Calculated properties

Within DFT-PBEsol, YSc2N3 (space group P-3m1) (+0.8% uniaxial strain along [1-100]) is found to have a volume of 12 Å3/atom.
Experimentally, unstrained KAsF6 (R-3) has a volume of 14.17 Å³/atom (291 K, diffraction). Within DFT-PBE, rhombohedral KAsF6 (space group R-3) (-1.5% uniaxial strain along [11-20]) is found to have a volume of 15 Å3/atom.